First-principles data

crystal	symmetry	system	theory	remark	result	measured
B2 RhGa	-	(211) surface	DFT (r2SCAN)	-	surface formation energy 1.49 J m⁻²	-
Sn2Ta2O7	C2/c	N substitutional on O (N(O))	the study of a defect (r2SCAN+rVV10, against HSE06's band edges, with one trapped carrier's self-interaction removed)	-	mid-gap defect formation energy in the most favourable chemical-potential limit 1.87 eV	-
Rb2CrSe3	C2/m	(110) surface	r2SCAN+rVV10	perhaps lowered by a distortion	surface formation energy 0.26 J m⁻²	-
CuInSe2	C2/m	-	r2SCAN+rVV10	-	V/N 23.5 Å3/atom	CuInSe2 (I-42d): volume = 24.30 Å³/atom (293 K, diffraction)